Calculated properties

Co2 Cu1 Ti3 [P4/mmm] | r²SCAN | net magnetic moment μ 0.18 μ_B/atom
(001)-oriented Fe1 Ni1 Pt1 surface [C2], 10.6 Å slab | HSE03 (remark: doubtful: the run may have ended in a false, metastable or unconverged electronic or spin state) | net magnetic moment μ 1.55 μ_B/atom
Fe1 Pd4 Pt4 [I4/mmm] | optPBE-vdW | net magnetic moment μ 0.62 μ_B/atom
MgNbCo2 [Fm-3m], (110) surface, 10.6 Å film | DFT-LDA | net magnetic moment μ 0.00 μ_B/atom
Co2 Ni2 Pd1 [R-3m] | r²SCAN+rVV10 | net magnetic moment μ 1.11 μ_B/atom
Co2Te2ClBr [Pmm2], sheet, 1 layer | HISS | net magnetic moment μ 0.13 μ_B/atom
Co4Zn [I4/m] | OFR2 | net magnetic moment μ 1.28 μ_B/atom
orthorhombic perovskite YbVO3 | HSE | net magnetic moment μ 0.20 μ_B/atom
Cd2 Sm1, (10-10) film, thickness ~9 Å, Li replacing the outermost Cd atoms | PBEsol+U+SOC | net magnetic moment μ 2.10 μ_B/atom
(001)-oriented Fe3 Ni2 Pt4 surface [C2/m], 7.6 Å slab | GGA-PBEsol | net magnetic moment μ 1.36 μ_B/atom
MnFe2Ni [P3m1], (11-20) surface, 7.3 Å film | r²SCAN | net magnetic moment μ 2.63 μ_B/atom
As2 Cr1 La1, (11-20) film, around 8 Å in thickness, indices relative to the ordered structure's axes | HSE | net magnetic moment μ 0.76 μ_B/atom
Co3 O12 Te4 Zn1 [P-1] | N12 (remark: not the ground state) | net magnetic moment μ 0.45 μ_B/atom
(001)-oriented Al1 Fe1 surface [Imma], 12.3 Å slab | r²SCAN | net magnetic moment μ 1.19 μ_B/atom
Be3 Cr4 Ru8 Sn1 [Pm-3m] | HSE | net magnetic moment μ 0.17 μ_B/atom
(001)-oriented alpha-TeVO4 surface [P21/c], 12.1 Å slab | HSE12 | net magnetic moment μ 0.17 μ_B/atom
Hg2CuTi-type Mn2CoGe | r²SCAN | net magnetic moment μ 1.78 μ_B/atom; vs measured: saturation moment per atom 0.7475 μB (polycrystal, 5 K, SQUID)
(11-20)-oriented Ag1 Co2 Ru1 surface [P3m1], 3.9 Å slab | r²SCAN | net magnetic moment μ 1.39 μ_B/atom
Fe2PtNi4 [Cm], (010) surface, 5.1 Å film | r²SCAN | net magnetic moment μ 1.42 μ_B/atom
Ge1 Mn2 [I4/mmm] | DFT-LDA | net magnetic moment μ 2.03 μ_B/atom
(100)-oriented Cu1 Fe1 Pd2 surface [I4/mmm], 3.9 Å slab | r²SCAN | net magnetic moment μ 0.99 μ_B/atom
Dy1 In1 Pd2 [Fm-3m] | GGA-PBEsol | net magnetic moment μ 1.21 μ_B/atom
(110)-oriented Co1 Fe2 Mn1 Pt2 surface [P4mm], 5.6 Å slab | rMS-RPBEl | net magnetic moment μ 2.09 μ_B/atom
(10-11)-oriented Ni2 Se1 Y2 surface [R-3m], 13.4 Å slab | HSE | net magnetic moment μ 0.10 μ_B/atom
(110)-oriented Cr1 Ga1 Ir1 Ru1 surface [F-43m], 10.5 Å slab | DFT-LDA (remark: not the ground state) | net magnetic moment μ 0.43 μ_B/atom
As1 Pu1 [Fm-3m] | HSE | net magnetic moment μ 2.50 μ_B/atom; vs measured: saturation moment per atom 0.335 μB
Cd1 F6 Ni1 Rb2 [Fm-3m] | LDA+U (remark: not the ground state) | net magnetic moment μ 0.20 μ_B/atom
Fe1 Pt5 Zn4 [P4/mmm] | BEEF-vdW | net magnetic moment μ 0.35 μ_B/atom
(11-20)-oriented Al3 Co1 Ni1 Rh1 surface [P3m1], 8.2 Å slab | DFT-LDA | net magnetic moment μ 0.00 μ_B/atom
(11-20)-oriented O6 U1 V2 surface [P-31m], 7.4 Å slab | GGA-PBEsol | net magnetic moment μ 0.44 μ_B/atom
Al2 Ge2 Tb1 [P-3m1] | HSE | net magnetic moment μ 1.15 μ_B/atom
sigma-Ni2P2O7 | HSE (remark: not the ground state) | net magnetic moment μ 0.36 μ_B/atom